SrMgAg2 (space group R-3m); DFT-r2SCAN; lowest optical-branch frequency at the BZ center (negative for an imaginary mode) 81.09 1/cm; phonon-limited in-plane resistivity ρab at 300 K 6.854 μΩ cm; 300 K lattice-scattering resistivity along c 20.14 μΩ cm; EPC constant λ 0.280; electronic mean free path at T = 300 K 15.52 nm
YMoPb (space group P4/nmm); DFT-PBEsol (remark: without LO-TO splitting); top zone-centre optical mode 218 1/cm
Rb2CdGeSe4 (space group I-42m); DFT-r2SCAN; hole effective mass (harmonic mean over directions) 0.719 mₑ
SrLa2Se4 (space group Fd-3m); PET-OMAD-S (machine-learned potential); elastic stiffness c11 30.89 GPa; elastic stiffness c12 43.64 GPa; elastic stiffness c44 1.62 GPa
Ir2Ni (space group Immm); DFT-r2SCAN; length of lattice vector a 2.708 Å; b-axis length 3.694 Å; c-axis lattice parameter 7.861 Å; ρ_calc 18.71 g/cc; mean distance to the closest neighbouring atom 2.609 Å
AlN (space group Fm-3m), (111) biaxial strain, ε = -1%; PET-OMAD-S+D3(BJ) (machine-learned potential); volume per atom 8.0 Å3/atom; vs experiment: unstrained AlN (P63mc): volume = 10.43 Å³/atom (diffraction)
InGaAl2Sb4 (space group Pmm2); B3PW91; computed band gap 1.50 eV
w-BN (space group P6_3mc), shear strain of +2.25% between the [1-100] and [11-20] directions; non-SCC DFTB (tight binding) (remark: without LO-TO splitting); top zone-centre optical mode 966 1/cm; vs experiment: unstrained BN (hexagonal layered (h-BN), P63/mmc): highest zone-centre phonon = 1365 cm⁻¹ (powder, Raman spectroscopy)